LDA predicts that TiSO5 in Pnma (+1.5% shear strain between [100] and [001]) (remark: doubtful) has an electron effective mass of 1.03 m0.
optB88-vdW predicts that tetragonal Al2NiPt in P4/mmm, no. 123 (+2.25% shear deformation between [010] and [001]) has a lowest optical-branch frequency at the BZ center (negative for an imaginary mode) of 89.51 cm-1.
PBEsol predicts that orthorhombic BaSrTi2O6 (BST 50/50) in Imm2, no. 44 (uniaxial strain ε = -1.2% along [100]) has a distance from titanium to the furthest atom in its first coordination sphere of 2.051 Å and an average transverse strain of 0.221 %.
PBEsol gives isoferroplatinum (FePt3) (remark: not the ground state; doubtful) a bulk modulus K of 257 GPa.
Tersoff (force field) predicts that 4H-carborundum in P63mc, no. 186 (uniaxial strain ε = -2.4% along [0001]) has a V/N of 10.2 Å³ per atom. Experimentally, unstrained SiC (R3m) has a volume of 10.35 Å³/atom (diffraction).
PBE gives CsOs2O6 in Fd-3m a density of states within about 0.4 eV of the Fermi energy of 0.605 states/eV per atom.
PBE+D3(BJ) predicts that trigonal Ga4STe3 in P3m1, no. 156 has a lowest optical-branch frequency at the BZ center (negative for an imaginary mode) of 23.48 cm-1.
r2SCAN predicts that LiAlNb2O6 in Pmm2 has a V/N of 11.5 Å³ per atom.
GFN1-xTB (tight binding) gives WMoSe4 in Pmmn (-1.5% uniaxial strain along [001]) (remark: without LO-TO splitting) an ω_max(Γ) of 308 cm-1.
SCAN predicts that cubic KCuF3 (potassium trifluorocuprate(II)) in Pm-3m, no. 221 has a calculated energy gap of 0.00 eV.
optB88-vdW predicts that rhombohedral ClInLiN in R3m, no. 160 has a formation energy of -0.92 eV per atom.
PBE gives trigonal GaN3Sc2 in P-3m1, no. 164 ((0001) biaxial strain, ε = +0.5%) a calculated energy gap of 0.80 eV.
PBE gives trigonal Cd3S2Se in P3m1, no. 156 (+1.5% biaxial strain parallel to (0001), zero out-of-plane strain) (remark: doubtful) an E(ε) − E(0) of 3.858 meV atom⁻¹.
PET-OMat-S+D3(BJ) (machine-learned potential) gives MgSb2O6 in P42/mnm (+3% biaxial strain in the (001) plane) an E(ε) − E(0) of 18.78 meV atom⁻¹ and a direction-averaged in-plane stress σip (positive for tension) of 8.328 GPa.
SCAN gives A15 GeMo3 (in the Mo3Si lattice) a density of states within about 0.2 eV of the Fermi energy of 0.474 states/eV per atom.
SevenNet-0 (machine-learned potential) gives Ni4SiGe3 in Pm a V/N of 13.3 Å³ per atom.
PBEsol gives tetragonal S10SbTa3 in P4mm, no. 99 a density of states within about 0.4 eV of the Fermi energy of 0.283 states/eV per atom.
rev-vdW-DF2 predicts that α-quartz silicon(IV) oxide in P3121, no. 152 ((0001) biaxial strain, ε = -1%) has an E(ε) − E(0) of 0.862 meV atom⁻¹ and a direction-averaged in-plane stress σip (positive for tension) of -0.997 GPa.
PBE gives hexagonal Cu3Ge (tricopper germanide) in P-6m2, no. 187 (+1.5% biaxial strain parallel to (0001), zero out-of-plane strain) (remark: doubtful) an E(ε) − E(0) of 4.329 meV atom⁻¹.
SevenNet-l3i5 (machine-learned potential) predicts that tetragonal AsFSr2 in P4/mmm, no. 123 ((001) biaxial strain, ε = -3%) has an E(ε) − E(0) of 17.00 meV atom⁻¹ and a direction-averaged in-plane stress σip (positive for tension) of -3.668 GPa.
PBEsol predicts that Sn3SiO8 in R-3 (+1% biaxial strain in the (0001) plane, other dimensions held) has an electron effective mass of 0.16 m0.
SevenNet-0 (machine-learned potential) gives MnZrO3 in R-3 a V/N of 12.8 Å³ per atom.
RPBE gives tetragonal Al2NiRh in P4/mmm, no. 123 ((001) biaxial strain, ε = -3.6%) a density of states within about 0.2 eV of the Fermi energy of 0.382 states/eV per atom, a mean Fermi velocity ⟨vF⟩ of 5.233 10⁵ m/s, an E(ε) − E(0) of 15.68 meV atom⁻¹ and a direction-averaged in-plane stress σip (positive for tension) of -5.345 GPa.
PBE predicts that orthorhombic Pb2FeTaO6 (lead ferrotantalate) in Pmm2, no. 25 (remark: not the ground state) has a distance from lead to the furthest atom in its first coordination sphere of 2.835 Å.